Computed values

dimolybdenum nitride (#166) / DFT (r2SCAN) / V/N 12.0 Å^3/atom [lab value: Mo2N (I41/amd): volume = 11.76 Å³/atom (diffraction)]
half-Heusler yttrium platinum antimonide, uniaxial [111] strain of -0.75% / PET-OMAD-S (machine-learned potential) / strain energy 0.554 meV atom⁻¹ / axial stress under uniaxial loading (tensile positive) -1.041 GPa
Zr2AgIn (Cmmm) / DFT (PBEsol) / Poisson's ratio (Voigt–Reuss–Hill average) 0.324 / speed of sound (longitudinal, polycrystalline) 4.513 km s⁻¹ / polycrystalline transverse sound velocity 2.305 km s⁻¹ / elastic-constant Debye temperature TD 282.4 K
NaIF2 (#194) / DD-r2SCANH+SOC / calculated band-gap energy 3.53 eV
zirconium ditelluride (#166) / optB86b-vdW / V/N 31.0 Å^3/atom
Ca-Pd-Au-Ga compound CaPdAuGa2 (#119) / DFT (r2SCAN) / ρ 8.167 g cm⁻³ / average nearest-neighbor distance 2.690 Å / lattice parameter a 4.422 Å / length of lattice vector c 10.04 Å / mean bond length between the Au site and its 4 nearest neighbours 2.543 Å
Ca2STe (P4/mmm) / hybrid DFT (HSE06) / V/N 28.1 Å^3/atom
Ca-La-Lu compound Ca2LaLu (#99) / WC / calculated band-gap energy 0.00 eV
CrSi (P213) / hybrid DFT (HSE06) / mean density of states in a window of roughly ±0.2 eV centred on EF 0.508 states/eV per atom
GaHgSTe (#164) / HSE06+D3(BJ) / calculated band-gap energy 0.00 eV
Nb3TiCN3 (#221) / HSEsol (remark: doubtful: the k-mesh, or the interpolation on it, may be too coarse) / mean density of states in a window of roughly ±0.2 eV centred on EF 0.440 states/eV per atom
ZrTi2Te6 (zirconium titanium telluride) (#162) / rVV10 / frequency of the lowest Γ-point optical mode (negative values denote imaginary frequencies) 70.71 cm⁻¹
Ba2CaTaS6 (barium calcium tantalum sulfide) (#12) / hybrid DFT (HSE06) / mean density of states in a window of roughly ±0.2 eV centred on EF 0.361 states/eV per atom
SnGeSi4 (P3m1) / PBE0-1/3 / calculated band-gap energy 1.76 eV
ordered CdSi0.5Ge0.5PBi (#5) / BEEF-vdW / calculated band-gap energy 0.00 eV
RbMg4P2Bi (#123) / MVS / me* 0.37 m0
hexagonal iron germanide (#191) / RPA@PBEsol (remark: doubtful: it includes the strain energy of another functional's geometry) / E_form -0.07 eV/atom
ordered Mg0.5Zn0.5SnAs2 (#7) / PBEsol+D3(BJ) / V/N 26.0 Å^3/atom
Pb4Ta2O9 (lead tantalum oxide) (#176) / DFT (PBEsol) / V/N 16.0 Å^3/atom
Lu3ScS3O4 (Amm2) / hybrid DFT (HSE06) / Γ-point frequency of the computational cell's topmost phonon branch 579.6 cm⁻¹ / mixing energy relative to Lu4S3O4 and Sc4S3O4 in the Amm2 structure -4.249 meV atom⁻¹
Ag-Cu compound Ag3Cu (#139) / DFT (r2SCAN) / mean density of states in a window of roughly ±0.2 eV centred on EF 0.269 states/eV per atom / Fermi-surface average of vF 13.03 10⁵ m/s / isotropically averaged Drude plasma energy 9.040 eV / free-carrier plasma energy in the ab plane 9.009 eV / intraband plasma frequency ωp (E ∥ c) 9.102 eV / bulk resistivity × MFP, directional mean 8.318 10⁻¹⁶ Ω m²
beta-cristobalite-type germania (#122), +1% equibiaxial strain in (001) / DD-RSH-CAM / calculated direct band gap 8.641 eV [lab value: unstrained GeO2 (rutile, P42/mnm): band gap = 4.68 eV]
CuInSb (copper indium antimonide) (#11) / DFT (PBEsol) / ρ(300 K) 23.5 uOhm cm
TaIrTiAl (F-43m) / HISS (remark: not the ground state) / total magnetic moment per atom 0.75 Bohr magnetons per atom
Cu2PbCl6 (copper lead chloride) (#146) / DFT (LDA) (remark: doubtful: it includes the strain energy of another functional's geometry) / E_form -0.77 eV/atom
Ag2GeSe2Te (#44) / DFT (r2SCAN) / ρ 5.746 g cm⁻³ / average nearest-neighbor distance 2.498 Å / lattice parameter a 4.231 Å / unit-cell edge length b 12.47 Å / length of lattice vector c 6.285 Å / mean bond length between the Ag site and its 4 nearest neighbours 2.676 Å
Mg5Se3Te2 (R3m) / MACE-MPA-0 (machine-learned potential) / elastic constant C44 12.56 GPa / Poisson's ratio (Voigt–Reuss–Hill average) 0.345 / speed of sound (longitudinal, polycrystalline) 4.362 km s⁻¹ / polycrystalline transverse sound velocity 2.123 km s⁻¹ / elastic-constant Debye temperature TD 228.8 K
In2BNP2 (#8), uniaxial [001] strain of -1.5% / HISS / calculated direct band gap 1.220 eV / strain energy 1.662 meV atom⁻¹ / axial stress under uniaxial loading (tensile positive) -2.112 GPa
Co-Ni-Al compound Co2NiAl (#123), uniaxial [110] strain of -1% / mBEEF / calculated band-gap energy 0.00 eV
Er-Mo compound ErMo5 (#123) / DFT (r2SCAN) / E_form 0.22 eV/atom
LaNiZnGe (R3m) / r2SCAN+rVV10 / resistivity–mean free path product in the basal plane 12.92 10⁻¹⁶ Ω m² / ρλ along the c-axis 18.49 10⁻¹⁶ Ω m²
CsLiZnF6 (cesium lithium zinc fluoride) (#149), sheared by +3% between the [11-20] and [1-100] axes / DFT (r2SCAN) (remark: without LO-TO splitting) / maximum zone-center phonon frequency (no LO-TO splitting) 497 cm⁻¹